Computed values

PET-MAD-S 1.6 (machine-learned potential) run on hexagonal molybdenum mononitride (P6₃/mmc), +1.5% [0001] uniaxial strain finished: volume = 10 Å³ per atom [experiment: unstrained MoN (P63mc): volume 10.01 Å³/atom (diffraction)]
DFT-r2SCAN run on Sr2ZnO2Br2 (C2/m) finished: volume = 22 Å³ per atom
MACE-MPA-0 (machine-learned potential) run on cubic Ir3 Ru1 (Pm-3m) finished: volume = 14 Å³ per atom
DFT-HSE06 run on rhombohedral Bi2 Ca1 O6 Sn1 (R3), +1% [11-20] uniaxial strain finished: volume = 15 Å³ per atom
DFT-r2SCAN run on hexagonal Ag1 Au1 Zn2 Zr2 (P-6m2), 5 GPa finished: volume = 17 Å³ per atom
DFT-PBEsol run on monoclinic Nb1 Pt5 (P2/m) finished: volume = 15 Å³ per atom
DFT-r2SCAN run on tetragonal Au2 In1 Y3 (P4/mmm) finished: volume = 24 Å³ per atom
DFT-PBEsol run on rhombohedral Mg1 O6 Si1 Y2 (R-3) finished: volume = 10 Å³ per atom
DFT (LDA) run on monoclinic ordered Hg₀.₅Zn₀.₅Te (Cm) finished: volume = 30 Å³ per atom
mBEEF run on trigonal As1 Ga4 P2 Sb1 (P3m1) finished: volume = 23 Å³ per atom
r2SCAN+D3(BJ) run on tetragonal ordered Mg₀.₆Zn₀.₄Se (I-4m2), +3% [110] uniaxial strain finished: volume = 25 Å³ per atom
PET-OMat-S (machine-learned potential) run on BaCdSn (Imm2) finished: volume = 33 Å³ per atom
MS0 run on tetragonal Ba2 Ir1 N1 Zn1 (P4/mmm) finished: volume = 25 Å³ per atom
DFT-r2SCAN run on trigonal As1 S2 Y3 (P-3m1) finished: volume = 22 Å³ per atom
DFT-HSE06 run on K2BaSnI6 (R3) finished: volume = 50 Å³ per atom
r2SCAN+D3(BJ) run on NaLiCuPS4 (I-4), +0.8% biaxial strain in the (001) plane finished: volume = 19 Å³ per atom
DFT-PBEsol run on hexagonal Bi1 Sb1 Sc2 (P6₃/mmc), 1.5 GPa finished: volume = 25 Å³ per atom
DFT (LDA) run on chalcopyrite AgGaS2 (I-42d) finished: volume = 20 Å³ per atom [experiment: volume 21.15 Å³/atom (diffraction)]
DFT-r2SCAN run on monoclinic Co2 Fe1 Ni1 Zr2 (C2/m) finished: volume = 14 Å³ per atom
PET-MAD-S 1.6 (machine-learned potential) run on monoclinic As2 Cd1 P2 Sn2 Zn1 (C2), +1% [001] uniaxial strain finished: volume = 25 Å³ per atom
rev-vdW-DF2 run on Cd6MgS7 (R3m) finished: volume = 26 Å³ per atom
DFT-PBEsol run on trigonal Hg2 Pb1 S1 Se2 (P3m1) finished: volume = 31 Å³ per atom
MACE-MPA-0 (machine-learned potential) run on tetragonal B2 Ir1 Ni1 Sr1 (I-4m2) finished: volume = 16 Å³ per atom
DFT-r2SCAN run on rhombohedral ordered Sc₀.₅Al₀.₅N (R-3m), 5 GPa finished: volume = 10 Å³ per atom